Experiment gives undoped Sr2TiO4 (I4/mmm) a band gap of 3.5 eV (powder, UV-Vis against BaSO4).
Task: estimate the HSE06 result for the Mn(Ti) defect in Ruddlesden-Popper strontium orthotitanate in #139 (1 in 5).
Answer: theoretical widest gap near the Fermi level 3.419 eV, theoretical gap between filled and empty levels 3.419 eV and net spin moment of the cell 3 μB

Task: estimate the HSE06 result for the Zn(Al) defect (12-fold site) in ZrCu4Al8 in #12 (1 in 16) (remark: doubtful: it includes the strain energy of another functional's geometry).
Answer: substitution energy -0.24 eV

Q: What does PBEsol give for Cr2Ag2SbS6 in #12?
A: The transverse speed of sound in a polycrystal is 1.820 km/s and the elastic Debye temperature is 218.6 K.

Q: What does r2SCAN+rVV10 give for the Cu(Cr) defect (site 1 of 2) in chrome carbide (Cr3C2) in #63 (1 in 18)?
A: The density of states within about 0.4 eV of the Fermi level is 0.705 states/eV per atom.

Task: estimate the HSE06 result for Cs2SrGe2Se4 in #12.
Answer: theoretical band gap 1.23 eV

Task: estimate the PBEsol result for the (010) surface plane of SrFeN2 in #14 (15.3 Å film).
Answer: density of states within about 0.2 eV of the Fermi level 0.501 states/eV per atom

Task: estimate the HSE06 result for the neutral V(Cu) defect in MgCu2In in #194 (32-atom cell, from the pure elements) (remark: doubtful: it includes the strain energy of another functional's geometry).
Answer: formation energy 0.65 eV

Q: What does PBEsol give for HgSnBi2 in R-3m?
A: The formation energy is 0.06 eV per atom.